[rev-vdW-DF2] Br3CsMn [P6_3/mmc, hexagonal]: C33 = 41.8 GPa, C44 = 4.5 GPa, C66 = 10.4 GPa; vs experiment: C33 39.3 GPa (single crystal, 298 K, ultrasonic phase comparison), C44 2.9 GPa (single crystal, 298 K, ultrasonic phase comparison)
[DFT-r2SCAN] cubic Laves phase HfZn2: total magnetic moment per atom = 0.34 μ_B/atom
[rev-vdW-DF2] CCsNS [Pnma, orthorhombic]: theoretical lowest direct bandgap = 4.22 eV
[vdW-DF2] alpha-Fe2O3 [R-3c, rhombohedral]: μ_spin(Fe) = 3.33 Bohr magnetons; vs experiment: ordered moment 4.9 μB (hematite, for Fe, bulk)
[HSE06+D3] BiMn2O5 [Pbam, orthorhombic]: theoretical E_g = 2.87 eV; vs experiment: band gap 1.2 eV (approximate value)
[revTPSS] Al4CaO7 [C2/c, monoclinic]: theoretical lowest direct bandgap = 4.25 eV
[PBE+U] spinel MnO4V2: average volume per atom = 11.5 Å³/atom; vs experiment: volume 11.04 Å³/atom (diffraction)
[PBE0] BaIn2La2S7 [Pbam, orthorhombic]: theoretical E_g = 2.95 eV
[revPBE+D3] KEuSiS4 [P21]: unit-cell parameter a = 6.429 Å, b-axis length = 6.423 Å, unit-cell parameter c = 8.627 Å, beta = 109.07 °
[revPBE] Ga2MgS4 [C2/c, monoclinic]: optical dielectric constant = 5.39
[DFT-HSE06] BaGd2ZnO5 [Pnma], on the r2SCAN+D4 structure (remark: on the structure from r²SCAN+D4, of the electrons alone, at long wavelengths): optical index n = 2.03, optical anisotropy Δn = 0.0223
[PBE+D3] C15 HfV2: E_f = 0.06 eV atom⁻¹
[HSEsol] beta-FeNaO2 (remark: in its own antiferromagnetic order): total magnetic moment per atom = 0.00 μ_B/atom; vs experiment: FeNaO2 (R-3m): saturation moment per atom 1.25 μB (in a saturating field, pulsed-field magnetization to 25 T)
[revPBE] CeRu4P12 [Im-3]: average volume per atom = 15.7 Å³/atom
[DD-r²SCANH with spin-orbit coupling] gamma-O3W, using the r²SCAN-relaxed structure: theoretical lowest direct bandgap = 3.36 eV; vs experiment: smallest direct gap 3.5 eV (direct optical gap, photoelectrochemical)
[revPBE+D3] danburite (B2CaO8Si2): optical dielectric constant = 2.83
[AM05] B6Nd [Pm-3m, cubic]: average volume per atom = 9.9 Å³/atom; vs experiment: volume 10.05 Å³/atom (diffraction)
[PBEsol+U, on the crystal relaxed again in that] orthorhombic FeO3Y [Pnma, orthorhombic] (remark: the highest polar mode's): Γ-point TO mode frequency = 545 cm^-1
[HSE06+D3] Br2Fe [P-3m1, trigonal] (remark: D3 may have made this false): unit-cell parameter a = 3.731 Å, unit-cell parameter c = 6.086 Å; vs experiment: a = 3.78 Å
[DFT-HSE06] LiPZn [F-43m, cubic]: average volume per atom = 15.7 Å³/atom; vs experiment: volume 16.08 Å³/atom (diffraction)
[CAM-B3LYP] InLiS2 [Pna2_1, orthorhombic], using the r²SCAN-relaxed structure: theoretical lowest direct bandgap = 6.01 eV; vs experiment: band gap 3.59 eV (298 K)
[mTASK] HgIn2Te4 [I-42m, tetragonal], geometry optimized at the r²SCAN+rVV10 level: theoretical lowest direct bandgap = 1.66 eV; vs experiment: band gap 0.9 eV (defect stannite, single crystal, 300 K, direct, E perpendicular to c, electroreflectance)
[DFT-r2SCAN] rock-salt RbBr [Fm-3m]: Γ-point TO mode frequency = 88.1 cm^-1; vs experiment: zone-centre TO phonon 87.6 cm⁻¹ (single crystal)
[HSEsol] Heusler AlPd2Zr [Fm-3m, cubic]: average volume per atom = 16.1 Å³/atom
[BEEF-vdW] Al2Ca3O12Si3 [Ia-3d, cubic]: C33 = 287 GPa, C44 = 94.7 GPa, C66 = 94.7 GPa; vs experiment: C44 105 GPa (295 K, Brillouin scattering)
[DD-r²SCANH with spin-orbit coupling] tetragonal O4SrW, using the r²SCAN-relaxed structure: theoretical E_g = 7.55 eV
[optB86b-vdW] D03-ordered AlFe3: unit-cell parameter a = 5.698 Å; vs experiment: a = 5.792 Å (BiF3 type (D03))
[PET-OMat, harmonic, on a structure that the potential relaxed and DFT didn't] beta-Br8Nb3 (remark: without LO-TO splitting): highest Γ-point phonon frequency = 291 cm^-1; vs experiment: highest zone-centre phonon 310 cm⁻¹ (300 K, polarized Raman scattering)
[CAM-B3LYP] kesterite-type Cu2GeS4Zn, using the r²SCAN-relaxed structure: theoretical lowest direct bandgap = 4.62 eV; vs experiment: band gap 2.25 eV (single crystal, spectroscopic ellipsometry at room temperature)
[DFT-PBE] MgSe4SnSr [Fdd2, orthorhombic]: E_f = -1.11 eV atom⁻¹
[B3LYP] O2Ru [P4_2/mnm, tetragonal]: E_f = -1.23 eV atom⁻¹; vs experiment: formation enthalpy -305 kJ/mol (tetragonal, 298 K)
[revPBE] cubic Laves phase Ir2Y: average volume per atom = 18.4 Å³/atom; vs experiment: volume 17.75 Å³/atom (diffraction)